DFT results

With r2SCAN meta-GGA, we obtain for O6RuY3 [No. 148] a cutoff MFP giving half of the total lattice thermal conductivity at 300 K by the BTE with the r2SCAN meta-GGA of 71.8 nm and a 4ph scattering rate Γ_4ph normalised by the total rate for heat-carrying modes at 300 K (BTE with r2SCAN force constants) of 3.0 %.

Calculations on S6Sb4Se [No. 3] with r²SCAN+rVV10 yield a mean atomic volume of 26.9 Å³/atom.

With r2SCAN meta-GGA, we obtain for Mn4N3 [I4/mmm] a net magnetic moment μ of 0.11 μB/atom.

Calculations on Ge2Ni3 [No. 59] with r2SCAN meta-GGA yield a mean atomic volume of 12.4 Å³/atom.

Calculations on Al2BiInSb2 [No. 119] with r²SCAN+rVV10, at 300 K with vibrations yield a phonon-corrected volume V at 300 K from the r2SCAN meta-GGA of 31.95 Å³/atom.

With r²SCAN+D4, we obtain for FOSb [No. 19] a mean atomic volume of 16.7 Å³/atom. Experiment gives FOSb (Pnma) a volume of 16.62 Å³/atom (diffraction).

With r²SCAN+rVV10, we obtain for the (101) facet of ZrF4·3H2O [No. 2] a surface energy σ of 0.34 J m⁻².

With r²SCAN+U, we obtain for Bi2MnNiO6 [No. 15] a net magnetic moment μ of 0.50 μB/atom. Measurements on Bi2MnNiO6 (monoclinic rock-salt ordered double perovskite, C2) find a saturation moment per atom of 0.41 μB (ceramic, 5 K, SQUID magnetometry).